Simulation summary

An Ir substitutional on Ta (IrTa) in Ta2O5 (tantalum(V) oxide) (Cmmm) (1 in 8) was studied in B3PW91 (remark: doubtful: differences from other cells or methods may come from unequal k-meshes, smearings or other settings), where its largest local magnetic moment (spin contribution) equals 1.059 Bohr magnetons.

The (110) surface of CuZnAs (F-43m) (8.1 Å film) was studied in HSE06 (remark: doubtful: this k-mesh is coarse for a metal), where its E_vac − EF equals 4.62 eV.

TiPtCu2 (P21/m) was studied in r2SCAN, where its unit cell dimension a equals 4.637 Å, its length of lattice vector b equals 4.459 Å, its unit-cell edge length c equals 5.262 Å, its density ρ equals 11.30 g cm⁻³, its mean nearest-neighbour distance equals 2.549 Å and its conventional unit cell angle β equals 90.51 degrees.

A (100) film of TaRuRhGe (about 8 Å thick, with Ir for the outermost Rh) was studied in vdW-DF-C09, where its theoretical band gap Eg equals 0.00 eV.

Ti2NbRu6Al3 (P-3m1) was studied in PBEsol, where its D(E) averaged from about 0.4 eV below to about 0.4 eV above EF equals 0.679 states/eV per atom.

Within r2SCAN, Mg2PtAg3O6(100) (C2/m) (7.6 Å film) is found to have an E_surf of 1.05 J m⁻².

Within r2SCAN+rVV10, a sheet of MoTe2 (molybdenum(IV) telluride) (P-6m2) (2 layers) is found to have an effective mass of electrons of 0.53 mₑ.

Within HSE06, CdHg2Te3(010) (Cc) (13.8 Å film) is found to have an ionization energy of 5.37 eV.

Ir4Si5 (P2_1/m) was studied in r2SCAN, where its unit cell dimension a equals 5.911 Å, its length of lattice vector b equals 3.622 Å and its unit-cell edge length c equals 12.38 Å.

CdSnZn2Te4(100) (I-4) (9.8 Å film) was studied in HSE06, where its theoretical band gap Eg equals 1.38 eV.

MnFe3Co3 (Fmm2) was studied in r2SCAN (remark: doubtful), where its arithmetic mean of the Voigt and Reuss shear moduli equals 97.69 GPa, its VRH Young's modulus equals 243.7 GPa and its νH equals 0.247.

KNaRu2O6 (C2/c) was studied in HSE06 (remark: not the ground state; doubtful: it includes the strain energy of another functional's geometry), where its ΔHf equals -1.21 eV/atom.

A Br substitutional on S (BrS) (site 3 of 6) in Sn2S3Te (P3m1) (1 in 18) was studied in rVV10, where its D(E) averaged from about 0.4 eV below to about 0.4 eV above EF equals 0.400 states/eV per atom.

Mg2Zn4SSe5 (P3m1) was studied in HSE06, where its theoretical largest gap near EF equals 2.690 eV and its theoretical gap between the highest occupied and lowest unoccupied levels equals 2.690 eV.

Hg2InAlCl4 (Cm) was studied in HSE06, where its theoretical largest gap near EF equals 1.516 eV and its theoretical gap between the highest occupied and lowest unoccupied levels equals 1.516 eV.

Within HSE06, Rb2Li2Zn2Te3S (C2) is found to have a density ρ of 4.258 g cm⁻³, a mean nearest-neighbour distance of 2.770 Å, a unit cell dimension a of 6.147 Å, a length of lattice vector b of 15.06 Å, a unit-cell edge length c of 6.154 Å and a conventional unit cell angle β of 91.02 degrees.

SrCuNiF6(100) (C2) (5.4 Å film) was studied in HSE06, where its ionization energy equals 8.46 eV.

Sr3PbTe4(110) (P4/mmm) (16.4 Å film) was studied in r2SCAN+rVV10, where its ionization energy equals 4.72 eV.

Sr2CaIr(010) (Pnma) (14.5 Å film) was studied in optB88-vdW (remark: doubtful: it includes the strain energy of another functional's geometry), where its E_surf equals 0.48 J m⁻².

A Ga substitutional on Ge (GaGe) (6-fold site) in SrGe2O5 (C2/c) (1 in 8) was studied in AM05 (remark: doubtful: it includes the strain energy of another functional's geometry), where its energy of substitution equals 1.27 eV.

Within vdW-DF, Mn2FeAl3(110) (P4/mmm) (6.0 Å film) is found to have a D(E) averaged from about 0.2 eV below to about 0.2 eV above EF of 0.969 states/eV per atom, a spin polarization ratio near the Fermi energy of -42.68 % and a largest local magnetic moment (spin contribution) of 2.840 Bohr magnetons.

A Ti substitutional on Hf (TiHf) in a sheet of HfS2 (hafnium disulphide) (6.25% Ti) was studied in PBEsol, where its EA equals 5.35 eV.

Zr substituting for Hf in Hf2NiAl3 (P63/mmc) (1 in 12) was studied in TASK, where its D(E) averaged from about 0.4 eV below to about 0.4 eV above EF equals 0.699 states/eV per atom.

Within r2SCAN, SrBi2HfS6 (R3) is found to have a density ρ of 5.505 g cm⁻³, a mean nearest-neighbour distance of 2.633 Å, a unit cell dimension a of 7.013 Å, a unit-cell edge length c of 18.62 Å and a mean S NN distance of 2.560 Å.

A Zn substitutional on Cr (ZnCr) in NaCaCrH6 (F-43m) (1 in 4) was studied in PBEsol, where its theoretical largest gap near EF equals 0.712 eV and its theoretical gap between the highest occupied and lowest unoccupied levels equals 0.000 eV.

Within HSEsol, a neutral vacancy on the Pd sublattice (VPd) in Pd2Ge (I4/mmm) (24-atom cell) is found to have a D(E) averaged from about 0.4 eV below to about 0.4 eV above EF of 0.302 states/eV per atom.

Within r2SCAN, PdAl (P213) is found to have a unit cell dimension a of 4.865 Å. As measured, it has a = 4.867 Å (FeSi type (B20), high-temperature phase).

Within PBEsol, the (010) surface of CsVCl6 (C2/m) (17.2 Å film) is found to have an E_surf of 0.04 J m⁻².

Zr3Ir (I-42m) was studied in r2SCAN, where its unit cell dimension a equals 10.77 Å, its unit-cell edge length c equals 5.725 Å, its density ρ equals 9.323 g cm⁻³, its mean nearest-neighbour distance equals 2.761 Å and its shortest nearest-neighbor distance equals 2.734 Å. Measurements on Zr3Ir (I-42m) find a = 10.788, c = 5.662 Å (diffraction).

A neutral H interstitial defect (H_i) in RuAgBi2O6 (R3) (30-atom cell) was studied in PBEsol (remark: doubtful: the moment doesn't fit the electron count, so bands are partly filled on this k-mesh), where its D(E) averaged from about 0.4 eV below to about 0.4 eV above EF equals 0.368 states/eV per atom, its spin polarization ratio near the Fermi energy equals -12.77 %, its total spin moment per cell equals 2.614 Bohr magnetons and its largest local magnetic moment (spin contribution) equals 1.182 Bohr magnetons.

Within rev-vdW-DF2, IrBr3 (C2/m) is found to have a directionally averaged hole effective mass (harmonic mean) of 1.345 mₑ.

Within LDA, Ga3AlP3As (Pm) is found to have a V/N of 20.6 Å3/atom.